DFT results

When La$_{2}$Pd$_{2}$O$_{7}$ (Fd-3m) is calculated with r²SCAN, the volume is 13.2 Å³ per atom.
When Li7BiS2 (I4/mmm) is calculated with r²SCAN+rVV10, the volume is 16.7 Å³ per atom.
When GeOsSe (P2$_{1}$/c) is calculated with r²SCAN+rVV10, the volume is 17.3 Å³ per atom.
When Zr2CoGa8 (P4/mmm) is calculated with r²SCAN, the volume is 16.3 Å³ per atom.
When Ba$_{3}$SnTe$_{5}$ (I4/mcm) is calculated with r²SCAN+rVV10, the volume is 38.1 Å³ per atom.
We ran r²SCAN on Na$_{26}$ScNb$_{7}$O$_{32}$ (P1) and found that its volume is 12.2 Å³ per atom.
We ran r²SCAN on TaO(AsO$_{4}$) (C2/c) and found that its volume is 13.6 Å³ per atom.
We ran HSE06+D3 on RbMo2O4F5 (Pnma) and found that its volume is 15.6 Å³ per atom.
We ran r²SCAN+rVV10 on RuB2-type OsB$_{2}$ and found that its volume is 9.1 Å³ per atom. In the lab, it shows a volume of 9.14 Å³/atom (diffraction).
When NaSn2I4Br (Cmcm) is calculated with r²SCAN, the volume is 43.2 Å³ per atom.
We ran r²SCAN on Ir$_{6}$Pt$_{2}$B$_{8}$IBr$_{2}$ (P-1) and found that its volume is 19.4 Å³ per atom.
When La$_{2}$TeO$_{6}$ (P2/c) is calculated with r²SCAN, the volume is 14.7 Å³ per atom.
We ran r²SCAN on CoIr$_{14}$Ga$_{15}$Al (R3m) and found that its volume is 13.9 Å³ per atom.
When KCa$_{2}$Ta$_{3}$O$_{10}$ (P2$_{1}$/m) is calculated with r²SCAN, the volume is 13.9 Å³ per atom.
We ran r²SCAN on MgAl2GeP4 (I-4) and found that its volume is 21.2 Å³ per atom.
When Na$_{2}$SiTeO$_{6}$ (R3) is calculated with r²SCAN+rVV10, the volume is 11.2 Å³ per atom.
When LaAu$_{3}$O$_{6}$ (P2$_{1}$/m) is calculated with r²SCAN, the volume is 14.2 Å³ per atom.
We ran r²SCAN on BaMgH$_{3}$Cl (Pnma) and found that its volume is 16.9 Å³ per atom.
When Pb$_{3}$Bi$_{24}$HfTe$_{12}$Se$_{12}$S$_{4}$ (Cm) is calculated with r²SCAN, the volume is 32.6 Å³ per atom.
We ran r²SCAN+rVV10 on Li$_{4}$Bi$_{3}$SbSe$_{8}$ (R-3m) and found that its volume is 23.6 Å³ per atom.
We ran r²SCAN on ScTa$_{2}$N$_{2}$ (R-3m) and found that its volume is 12.4 Å³ per atom.
We ran r²SCAN on CoCu$_{6}$Ga$_{8}$ (Pm-3m) and found that its volume is 13.5 Å³ per atom.
When LaSbTe (P4/nmm) is calculated with LDA, the volume is 29.3 Å³ per atom.
We ran r²SCAN on FeRh (P4/nmm) and found that its volume is 13.3 Å³ per atom. In the lab, FeRh (Pm-3m) shows a volume of 13.41 Å³/atom (diffraction).
We ran r²SCAN on KW5ReAsTe7 (P1) and found that its volume is 25.9 Å³ per atom.
We ran HSE06+D3 on LiCu$_{2}$SbS$_{4}$ (I-4) and found that its volume is 19.1 Å³ per atom.
We ran r²SCAN+rVV10 on two-layer pseudowollastonite (CaSiO$_{3}$) (C2/c) and found that its volume is 13.0 Å³ per atom. In the lab, CaSiO3 (C2/c) shows a volume of 13.27 Å³/atom (diffraction).
We ran r²SCAN on LiY$_{6}$Mg$_{22}$ (R3m) and found that its volume is 24.7 Å³ per atom.
When Ba$_{2}$ScInTe$_{5}$ (Cmc2$_{1}$) is calculated with r²SCAN+rVV10, the volume is 35.3 Å³ per atom.
When Ca$_{4}$MnSi$_{3}$ (I4/mcm) is calculated with r²SCAN, the volume is 24.4 Å³ per atom.
We ran SCAN on Ba2LuAgO3Te (P4/nmm) and found that its volume is 20.8 Å³ per atom.
We ran r²SCAN+rVV10 on HfVS$_{4}$ (P2/m) and found that its volume is 20.0 Å³ per atom.